{"compound": "SrMg₂Zr₃N₆ (strontium magnesium zirconium nitride)", "space_group": "C2/m, #12", "method": "PET-OMAD-S (machine-learned potential)", "GH [GPa]": 108.7, "polycrystalline Young's modulus (Hill) [GPa]": 267.2, "ω_max(Γ) of the simulation cell [1/cm]": 631.0, "energy relative to the composition-weighted average of SrZrN₂ and MgZrN₂ in their R3̄m forms [meV atom⁻¹]": 81.63, "ν_VRH": 0.229, "isotropic aggregate VP [km s⁻¹]": 7.515}
{"compound": "KCaIrH6", "space_group": "F-43m", "method": "MACE-MPA-0 (machine-learned potential)", "GH [GPa]": 22.83, "polycrystalline Young's modulus (Hill) [GPa]": 58.24, "elastic modulus C11 [GPa]": 73.37, "elastic modulus C12 [GPa]": 28.12, "elastic modulus C44 [GPa]": 22.98, "ν_VRH": 0.275}
{"compound": "Hf₄AsGaN₂", "space_group": "P6̄m2, #187", "method": "PET-MAD-S 1.6 (machine-learned potential)", "GH [GPa]": 112.5, "polycrystalline Young's modulus (Hill) [GPa]": 272.1, "elastic modulus C11 [GPa]": 280.8, "elastic modulus C12 [GPa]": 73.49, "elastic modulus C13 [GPa]": 102.9, "elastic modulus C33 [GPa]": 285.2}
{"compound": "TiFe₄Au intermetallic", "space_group": "F4̄3m, #216", "method": "EAM (force field)", "GH [GPa]": 78.30, "polycrystalline Young's modulus (Hill) [GPa]": 206.6, "elastic modulus C11 [GPa]": 280.3, "elastic modulus C12 [GPa]": 145.6, "elastic modulus C44 [GPa]": 86.57, "ω_max(Γ) of the simulation cell [1/cm]": 426.9}
{"compound": "CsLi₂SbBr₆", "space_group": "R3̄, #148", "method": "PET-MAD-S 1.6 (machine-learned potential)", "GH [GPa]": 6.40, "polycrystalline Young's modulus (Hill) [GPa]": 16.57, "elastic modulus C11 [GPa]": 26.98, "elastic modulus C12 [GPa]": 8.84, "elastic modulus C13 [GPa]": 7.27, "elastic modulus C33 [GPa]": 21.03}
{"compound": "RbScSbH", "space_group": "P3m1, #156", "method": "DFT (PBEsol)", "GH [GPa]": 7.23, "polycrystalline Young's modulus (Hill) [GPa]": 19.38, "elastic modulus C11 [GPa]": 40.02, "elastic modulus C12 [GPa]": 25.61, "elastic modulus C13 [GPa]": 14.54}
{"compound": "In₆AlAs₇ (indium aluminum arsenide)", "space_group": "R3m, #160", "method": "PET-OMat-S (machine-learned potential)", "GH [GPa]": 26.94, "polycrystalline Young's modulus (Hill) [GPa]": 68.50, "elastic modulus C11 [GPa]": 90.40, "elastic modulus C12 [GPa]": 31.15, "elastic modulus C13 [GPa]": 26.69, "elastic modulus C33 [GPa]": 99.41}
{"compound": "Cs2Au2Zn2TeSe3", "space_group": "Cm", "method": "PET-MAD-S 1.6 (machine-learned potential)", "GH [GPa]": 9.42, "polycrystalline Young's modulus (Hill) [GPa]": 24.47, "ω_max(Γ) of the simulation cell [1/cm]": 217.8, "energy relative to the composition-weighted average of CsAuZnSe₂ and CsAuZnTe₂ in their Cmme forms [meV atom⁻¹]": 3.787, "ν_VRH": 0.299, "isotropic aggregate VP [km s⁻¹]": 2.296}
{"compound": "CdSiPAs", "space_group": "I2₁2₁2₁, #24", "method": "DFT (r2SCAN)", "GH [GPa]": 38.50, "polycrystalline Young's modulus (Hill) [GPa]": 98.79, "ν_VRH": 0.283, "isotropic aggregate VP [km s⁻¹]": 5.293, "shear sound speed (polycrystalline) [km s⁻¹]": 2.913}
{"compound": "Ti₄MoCu₃ intermetallic", "space_group": "P4/mmm, #123", "method": "SevenNet-l3i5 (machine-learned potential)", "GH [GPa]": 34.03, "polycrystalline Young's modulus (Hill) [GPa]": 93.70, "elastic modulus C11 [GPa]": 157.4, "elastic modulus C12 [GPa]": 122.1, "elastic modulus C13 [GPa]": 112.7, "elastic modulus C33 [GPa]": 138.0}
{"compound": "Ga₄GeP₂Se", "space_group": "I4̄2m, #121", "method": "SevenNet-0 (machine-learned potential)", "GH [GPa]": 20.15, "polycrystalline Young's modulus (Hill) [GPa]": 54.03, "elastic modulus C11 [GPa]": 73.75, "elastic modulus C12 [GPa]": 45.22, "elastic modulus C13 [GPa]": 46.37, "elastic modulus C33 [GPa]": 86.16}
{"compound": "GaB₃P₂Sb₂", "space_group": "Cmm2, #35", "method": "DFT (r2SCAN)", "GH [GPa]": 82.63, "polycrystalline Young's modulus (Hill) [GPa]": 196.8, "ν_VRH": 0.191, "theoretical Vickers hardness (Hv, empirical model) [GPa]": 12.48, "isotropic aggregate VP [km s⁻¹]": 6.567, "shear sound speed (polycrystalline) [km s⁻¹]": 4.059}
{"compound": "HfZrGe₂O₈", "space_group": "Cmmm, #65", "method": "PET-MAD-S 1.6 (machine-learned potential)", "GH [GPa]": 124.2, "polycrystalline Young's modulus (Hill) [GPa]": 316.1, "ν_VRH": 0.272, "isotropic aggregate VP [km s⁻¹]": 7.624, "shear sound speed (polycrystalline) [km s⁻¹]": 4.264, "θD from the mean sound velocity [K]": 635.5}
{"compound": "CaO", "space_group": "P63/mmc", "method": "DFT (PBEsol)", "GH [GPa]": 35.01, "polycrystalline Young's modulus (Hill) [GPa]": 93.36, "ΔE relative to the B1 phase [meV atom⁻¹]": 90.10, "ν_VRH": 0.333, "measured": "CaO (Fm-3m): shear modulus 81 GPa, Young's modulus 200 GPa (ceramic), Poisson's ratio 0.23"}
{"compound": "TiNbTaN₃ (titanium niobium tantalum nitride)", "space_group": "Cm, #8", "method": "PET-OMAD-S (machine-learned potential)", "GH [GPa]": 189.5, "polycrystalline Young's modulus (Hill) [GPa]": 466.8, "ν_VRH": 0.232, "isotropic aggregate VP [km s⁻¹]": 7.439, "shear sound speed (polycrystalline) [km s⁻¹]": 4.396, "θD from the mean sound velocity [K]": 667.1, "measured": "TiNbTaN3 (alloy, Fm-3m): Debye temperature 673 K (calorimetric, T^3 term of low-temperature heat capacity)"}
{"compound": "MgY₂GeO₆", "space_group": "R3̄, #148", "method": "SevenNet-l3i5 (machine-learned potential)", "GH [GPa]": 54.92, "polycrystalline Young's modulus (Hill) [GPa]": 143.6, "elastic modulus C11 [GPa]": 252.1, "elastic modulus C12 [GPa]": 116.9, "elastic modulus C13 [GPa]": 46.38, "elastic modulus C33 [GPa]": 213.7}
{"compound": "Ca2Au2AsP", "space_group": "P3m1", "method": "hybrid DFT (HSE06)", "remark": "doubtful", "GH [GPa]": 35.38, "polycrystalline Young's modulus (Hill) [GPa]": 90.92, "elastic modulus C11 [GPa]": 165.0, "elastic modulus C12 [GPa]": 85.17, "elastic modulus C13 [GPa]": 26.72, "elastic modulus C33 [GPa]": 86.15}
{"compound": "SrCa2LaNi", "space_group": "P4/mmm", "method": "PET-OMat-S (machine-learned potential)", "GH [GPa]": 13.90, "polycrystalline Young's modulus (Hill) [GPa]": 35.10, "elastic modulus C11 [GPa]": 41.27, "elastic modulus C12 [GPa]": 12.55, "elastic modulus C13 [GPa]": 15.58, "elastic modulus C33 [GPa]": 54.81}
{"compound": "Cs₂Rb₂TlBr₅ (cesium rubidium thallium bromide)", "space_group": "C2, #5", "method": "hybrid DFT (HSE06)", "GH [GPa]": 5.78, "polycrystalline Young's modulus (Hill) [GPa]": 14.85, "ω_max(Γ) of the simulation cell [1/cm]": 87.56, "energy relative to the composition-weighted average of Cs₄TlBr₅ and Rb₄TlBr₅ in their I4 forms [meV atom⁻¹]": 4.421, "ν_VRH": 0.285, "isotropic aggregate VP [km s⁻¹]": 2.228}
{"compound": "Y₄ScAlN₆ (yttrium scandium aluminum nitride)", "space_group": "C2/m, #12", "method": "PET-OMat-S+D3(BJ) (machine-learned potential)", "GH [GPa]": 110.8, "polycrystalline Young's modulus (Hill) [GPa]": 273.4, "ω_max(Γ) of the simulation cell [1/cm]": 613.0, "ν_VRH": 0.233, "isotropic aggregate VP [km s⁻¹]": 7.649, "shear sound speed (polycrystalline) [km s⁻¹]": 4.511}
{"compound": "MgCuP (magnesium copper phosphide)", "space_group": "P6₃mc, #186", "method": "PET-OMAD-S (machine-learned potential)", "remark": "doubtful: it relaxed to a cell whose proportions differ from the given one's by over 8%", "GH [GPa]": 31.95, "polycrystalline Young's modulus (Hill) [GPa]": 85.43, "total energy with respect to the F4̄3m structure [meV atom⁻¹]": -55.34, "ν_VRH": 0.337, "isotropic aggregate VP [km s⁻¹]": 5.485, "shear sound speed (polycrystalline) [km s⁻¹]": 2.721}
{"compound": "BaSr3Zn4O8", "space_group": "Pm", "method": "rigid-ion Morse (force field)", "GH [GPa]": 39.08, "polycrystalline Young's modulus (Hill) [GPa]": 102.8, "ω_max(Γ) of the simulation cell [1/cm]": 764.1, "energy relative to the composition-weighted average of SrZnO₂ and BaZnO₂ in their Pnma forms [meV atom⁻¹]": 5.400, "ν_VRH": 0.315, "isotropic aggregate VP [km s⁻¹]": 5.029}
{"compound": "NaLi₂Zr₃Rh₃Sn₃", "space_group": "Imm2, #44", "method": "HISS", "GH [GPa]": 76.99, "polycrystalline Young's modulus (Hill) [GPa]": 195.1, "ω_max(Γ) of the simulation cell [1/cm]": 410.4, "energy relative to the composition-weighted average of LiZrRhSn and NaZrRhSn in their F4̄3m forms [meV atom⁻¹]": 5.630, "ν_VRH": 0.267, "isotropic aggregate VP [km s⁻¹]": 5.491}
{"compound": "cubic CsCdCl3", "space_group": "Pm-3m", "method": "DFT (PBEsol)", "GH [GPa]": 16.05, "polycrystalline Young's modulus (Hill) [GPa]": 41.85, "elastic modulus C11 [GPa]": 64.22, "elastic modulus C12 [GPa]": 21.18, "elastic modulus C44 [GPa]": 13.17}
{"compound": "GePtO4", "space_group": "P2/m", "method": "MACE-MPA-0 (machine-learned potential)", "remark": "doubtful", "GH [GPa]": 77.87, "polycrystalline Young's modulus (Hill) [GPa]": 203.8, "ν_VRH": 0.308, "isotropic aggregate VP [km s⁻¹]": 5.717, "shear sound speed (polycrystalline) [km s⁻¹]": 3.009, "θD from the mean sound velocity [K]": 454.9}
{"compound": "Mg₂Sn₂PAs₃", "space_group": "C2, #5", "method": "PET-OMAD-S (machine-learned potential)", "GH [GPa]": 21.98, "polycrystalline Young's modulus (Hill) [GPa]": 57.75, "ν_VRH": 0.314, "isotropic aggregate VP [km s⁻¹]": 4.397, "shear sound speed (polycrystalline) [km s⁻¹]": 2.290, "θD from the mean sound velocity [K]": 254.8}
{"compound": "Ba₂Sr₂Mg₄Si₃Ge", "space_group": "I4mm, #107", "method": "PET-OMat-S (machine-learned potential)", "GH [GPa]": 26.80, "polycrystalline Young's modulus (Hill) [GPa]": 64.25, "ω_max(Γ) of the simulation cell [1/cm]": 281.1, "energy relative to the composition-weighted average of BaSrMg₂Si₂ and BaSrMg₂Ge₂ in their P4mm forms [meV atom⁻¹]": 0.354, "ν_VRH": 0.199, "isotropic aggregate VP [km s⁻¹]": 4.490}
{"compound": "ScZrP₂ (scandium zirconium phosphide)", "space_group": "I4₁/amd, #141", "method": "PET-OMAD-S (machine-learned potential)", "GH [GPa]": 66.68, "polycrystalline Young's modulus (Hill) [GPa]": 169.1, "elastic modulus C11 [GPa]": 305.9, "elastic modulus C12 [GPa]": 31.10, "elastic modulus C13 [GPa]": 30.92, "elastic modulus C33 [GPa]": 294.0}
{"compound": "Ti₃ZrC₂As₂", "space_group": "P3m1, #156", "method": "PET-OMat-S (machine-learned potential)", "GH [GPa]": 94.56, "polycrystalline Young's modulus (Hill) [GPa]": 238.0, "elastic modulus C11 [GPa]": 253.8, "elastic modulus C12 [GPa]": 105.2, "elastic modulus C13 [GPa]": 122.8, "elastic modulus C33 [GPa]": 273.2}
{"compound": "NbAl₃ (niobium trialuminide)", "space_group": "R3̄m, #166", "method": "PET-OMAD-S (machine-learned potential)", "GH [GPa]": 42.19, "polycrystalline Young's modulus (Hill) [GPa]": 112.4, "elastic modulus C11 [GPa]": 134.9, "elastic modulus C12 [GPa]": 100.4, "elastic modulus C44 [GPa]": 75.61, "ω_max(Γ) of the simulation cell [1/cm]": 322.1}
{"compound": "Be₄CdZn₃S₈ (beryllium cadmium zinc sulfide)", "space_group": "P3m1, #156", "method": "PET-MAD-S 1.6 (machine-learned potential)", "GH [GPa]": 40.17, "polycrystalline Young's modulus (Hill) [GPa]": 103.2, "elastic modulus C11 [GPa]": 129.9, "elastic modulus C12 [GPa]": 53.88, "elastic modulus C13 [GPa]": 42.71, "elastic modulus C33 [GPa]": 187.3}
{"compound": "AuCoO₂ (gold cobalt oxide)", "space_group": "R3̄m, #166", "method": "PET-OMAD-S (machine-learned potential)", "GH [GPa]": 72.53, "polycrystalline Young's modulus (Hill) [GPa]": 194.3, "elastic modulus C11 [GPa]": 314.1, "elastic modulus C12 [GPa]": 129.7, "elastic modulus C13 [GPa]": 137.7, "elastic modulus C33 [GPa]": 393.2}